Computed values

MgLaCuP2 (P3m1), -0.8% biaxial strain parallel to (11-20) by r2SCANh+SOC -> mean atomic volume 20.4 Å3/atom
LaOs2Al2B (P4/mmm) by MS-PBEl -> mean atomic volume 16.8 Å3/atom
CSi2 (I41/amd) by SCAN -> mean atomic volume 13.0 Å3/atom
Mg2Cu3As (R-3m) by MACE-MPA-0 (machine-learned potential) -> mean atomic volume 15.5 Å3/atom
SnO (Pca21), under 2 GPa pressure by DFT (LDA) -> mean atomic volume 16.8 Å3/atom [experiment: SnO (P4/nmm) at ambient pressure: volume = 17.48 Å³/atom (diffraction)]
Cu3TaS2Te2 (Cmm2) by PET-OMAD-S (machine-learned potential) -> mean atomic volume 22.6 Å3/atom
SiTe2 (Ibam), +0.75% biaxial strain in the (001) plane by vdW-DF-cx -> mean atomic volume 32.5 Å3/atom
Al2O3 (P63/mmc) by DFT (LDA) -> mean atomic volume 8.8 Å3/atom [experiment: Al2O3 (R-3c): volume = 8.47 Å³/atom (diffraction)]
δ-Al3Ni2 (P-3m1) by DFT-HSE06 -> mean atomic volume 13.5 Å3/atom
Mg3Sc (P63/mmc) by DFT-PBEsol -> mean atomic volume 22.4 Å3/atom
Rb2CaMgF6 (Fm-3m) by DFT-r2SCAN -> mean atomic volume 15.2 Å3/atom
HfZrMg10 (C2/m) by r2SCAN+rVV10 -> mean atomic volume 21.8 Å3/atom
Ni2Al (I4/mmm) by DFT-PBEsol -> mean atomic volume 11.2 Å3/atom
MoPtNi2 (I4/mmm) by DFT-HSE06 -> mean atomic volume 12.7 Å3/atom
rhombohedral LaAlO3 (R-3c) by DFT-r2SCAN -> mean atomic volume 10.9 Å3/atom [experiment: volume = 11.05 Å³/atom (diffraction)]
Ti10CdIn (C2/m) by DFT-HSE06 -> mean atomic volume 17.7 Å3/atom
GeTe (Cmcm) by rev-vdW-DF2 -> mean atomic volume 30.7 Å3/atom [experiment: GeTe (Fm-3m): volume = 27.27 Å³/atom (diffraction)]
triclinic CaGe2O5, +1% biaxial strain parallel to (100) by PET-OMat-S (machine-learned potential) -> mean atomic volume 12.0 Å3/atom [experiment: unstrained CaGe2O5 (P-1): volume = 11.35 Å³/atom (diffraction)]
Fe3Co4Ga (P4/mmm) by HISS -> mean atomic volume 11.9 Å3/atom
BaRh2GeAs (I4mm), +3% biaxial strain parallel to (001) by rev-vdW-DF2 -> mean atomic volume 22.4 Å3/atom
Au2AsPO8 (C2), under uniaxial strain of +1.2% in the [010] direction by PET-OMat-S (machine-learned potential) (remark: doubtful: it relaxed to a cell whose proportions differ from the given one's by over 8%) -> mean atomic volume 16.1 Å3/atom
AlAsSiSe (P3m1) by optB88-vdW -> mean atomic volume 24.5 Å3/atom
TaVTi4Ga2 (I4/mmm) by MACE-MPA-0 (machine-learned potential) (remark: doubtful: it relaxed to a cell whose proportions differ from the given one's by over 8%) -> mean atomic volume 15.9 Å3/atom
wurtzite CdTe (P63mc), under uniaxial strain of +1% in the [0001] direction by SCAN -> mean atomic volume 35.0 Å3/atom [experiment: unstrained CdTe (F-43m): volume = 34.01 Å³/atom (diffraction)]
MgAg2Te2 (P-3m1) by r2SCANh -> mean atomic volume 25.1 Å3/atom
TaS2 (R-3m), -1.6% biaxial strain parallel to (0001) by DFT (LDA) -> mean atomic volume 18.0 Å3/atom [experiment: unstrained TaS2 (Fmm2): volume = 35.06 Å³/atom (diffraction)]
V2GeC (P63/mmc) by DFT-r2SCAN -> mean atomic volume 11.7 Å3/atom
fluorite CaF2, initial structure: fluorite by MS-PBEl -> mean atomic volume 14.2 Å3/atom [experiment: volume = 13.59 Å³/atom (298 K, diffraction)]
SnZnSe2 (Cm) by DFT-HSE06 -> mean atomic volume 28.6 Å3/atom
CdHg5Se2Te4 (Cm), under 2 GPa pressure by HISS -> mean atomic volume 31.4 Å3/atom
TiWSi (I4mm) by optB88-vdW -> mean atomic volume 15.1 Å3/atom
Si2Sb2Te3Se3 (P1) by optB86b-vdW -> mean atomic volume 29.3 Å3/atom